Simulation summary

r2SCAN predicts that ordered Sn0.5Ge0.125Si0.375 (Pmm2) (under biaxial strain of +1.2% in the (010) plane) has a calculated band gap of 0.0 eV.
PET-OMat-S (machine-learned potential) gives Cu6ZnBi (Pmm2) (remark: doubtful: it relaxed to a cell whose proportions differ from the given one's by over 8%) a lowest ω_opt(Γ) (< 0 if imaginary) of 65.17 1/cm.
PET-OMAD-S (machine-learned potential) gives nitratine (nitrate of soda) (R-3c) (under biaxial strain of -0.75% in the (11-20) plane) a cell volume per atom of 12 Å³ per atom. Experimentally, unstrained NaNO3 (R-3c) has a volume of 12.28 Å³/atom (diffraction).
WC gives Cu2Cd3P10 (R3m) (+1% uniaxial strain along [1-100], other dimensions held) a hole effective mass (harmonic mean over directions) of 0.308 m_0.
RPBE predicts that PbCaFeBiO6 (F-43m) has a magnetic moment per atom of 0.3 Bohr magnetons per atom.
PBE gives MgSe (magnesium selenide) (P63mc) a cell volume per atom of 27 Å³ per atom.
PBEsol predicts that HfNiGe (F-43m) has a c44 of 93.89 GPa.
PBE gives GaAl5PSb4As (Pm) (under biaxial strain of +1.5% in the (100) plane) a unit cell dimension a of 7.307 angstrom, a cell length b of 4.323 angstrom, a lattice constant c of 10.58 angstrom, a crystallographic density D_x of 3.963 g cm⁻³, an average nearest-neighbor distance ⟨d_NN⟩ of 2.565 angstrom and a shortest Al–neighbor distance in the first coordination shell of 2.449 angstrom.